Simulation summary

At the r2SCAN level, Cd2SiS4 (#121) shows a shear modulus of 15 GPa and a Young's modulus of 41 GPa.
According to r2SCAN, ZrAuIn (#216) has a calculated band gap of 0.00 eV.
According to r2SCAN+rVV10, ordered GeTe0.2Se0.8 (101) (#12) has a surface energy of 0.34 J/m².
According to TASK, HgGaAlS4 (I-4) has a calculated excess of the least direct gap over the band gap in TASK of 0.00 eV.
According to r2SCAN+rVV10, Ho3GeTe2 (#70) (remark: 4f moments left out) has a net magnetic moment of 0.00 μB per atom.
According to a fit to the RPA's screening (on r2SCAN's bands), zincblende MgS has an inverse range of the screening of 1.19 Å⁻¹.
According to GW (G0W0 from HSE06), chalcopyrite AgGaSe2 (start: HSE06) has a calculated band gap of 1.84 eV. Measurements on it find a band gap of 1.7 eV (optical absorption edge).
At the r2SCAN level, Hg8Cd7PtO16 (120) (#12) shows a surface energy of 0.52 J/m².
At the r2SCAN+rVV10 level, La5Sb3 (#193) shows a formation energy of -1.19 eV per atom. Experiment gives it a formation enthalpy of -853.7 kJ/mol (300 K, direct-reaction isoperibol calorimetry).
According to r2SCAN+rVV10, AgC4N3 (#46) has a formation energy of 0.51 eV per atom.
According to r2SCAN+rVV10, Pd5Se2 (#15) (remark: with most of the surface rearranged) has an elongation of the equilibrium shape of 1.04, a flatness of the equilibrium shape of 1.07, a share of the equilibrium shape on its main form of face of 20 %, a mean surface energy of the equilibrium shape of 0.994 J/m², a formation energy of a 5 nm particle of -0.084 eV per atom and a sphericity of the equilibrium shape of 0.96.
According to r2SCAN, V_O[0] in Zn7Sb2O12 (#15) (O-rich) has a formation energy of 3.49 eV.
According to r2SCAN, Ti3CN2 (#164) has a density of 5.24 g/cm³, an energy above competing phases of 11 meV/atom, a cohesive energy of 6.85 eV/atom and a states at Fermi level of 0.37 per eV per atom.
At the r2SCAN level, Cu2GaBS4 (100) (#82) shows a surface energy of 1.00 J/m².
According to r2SCAN+rVV10, AcGaO3 (Pm-3m) has a formation energy of -3.05 eV per atom.
At the r2SCAN level, Y11PtF36 (#1) shows a formation energy of -4.16 eV per atom.
At the r2SCAN, against HSE06's band edges level, H_i in HgGa4Sb4Te (#160) shows a defect's donor level, below the conduction-band bottom of 0.10 eV, a defect's deepest level, from the nearer band edge of 0.10 eV, a defect's acceptor level, above the valence-band top of 0.36 eV and a formation energy of interstitial H⁺ at the valence-band top of 1.43 eV.
According to r2SCAN+rVV10 (on a learned potential's structures, which DFT didn't relax again where its forces were small, with any size correction from that potential's own relaxations), InNbO3 (#148) has a migration barrier for O by vacancies in all three directions of 2.58 eV.
According to r2SCAN+rVV10, antiperovskite Ca3BiN has a calculated band gap of 0.70 eV.
According to r2SCAN, V_N[0] in Ti5ON4 (#71) (N-rich) has a formation energy of 3.09 eV.
According to HSE06, Ga3AsTe2Se (#8) has a calculated least direct gap of 1.38 eV and a calculated band gap with spin-orbit coupling of 1.27 eV.
According to r2SCAN+U, BaVTeO6 (#163) has a density of 5.09 g/cm³ and an energy above competing phases of 27 meV/atom.
According to r2SCAN, RbAg3Sb2 (C2/m) has a density of 6.74 g/cm³, an energy above competing phases of 33 meV/atom, a cohesive energy of 2.59 eV/atom and a states at Fermi level of 0.31 per eV per atom.
At the RPA on RPBE's orbitals, for r2SCAN+rVV10's lowest face level, antifluorite Li2O shows a surface energy by the RPA of 0.63 J/m².
According to r2SCAN, chalcostibite CuSbS2 (015) (#62) has a surface energy of 0.28 J/m².
At the r2SCAN level, NiMn2S4 (110) (#74) shows an adsorption energy of whole CH4 in r2SCAN of -0.07 eV.
According to r2SCAN+rVV10, V_Te[0] in CuGeAsTe (#29) (Te-rich) has a formation energy of 1.83 eV.
According to HSE06, Li3TiV2O6 (#12) has a calculated band gap of 0.00 eV.
According to HSE06, PbDy4Te3 (Cmmm) (remark: 4f levels left out) has a calculated band gap of 0.00 eV.
According to r2SCAN, Eu2RuH6 (331) (#225) has a surface energy of 0.75 J/m².
At the r2SCAN level, TiMn2GaC2 (#194) shows a volume of 11.0 Å³ per atom.
At the r2SCAN level, Pd2Ag2Zn (I4/mmm) shows a density of 10.60 g/cm³, an energy above competing phases of -7 meV/atom, a cohesive energy of 3.39 eV/atom and a states at Fermi level of 0.24 per eV per atom.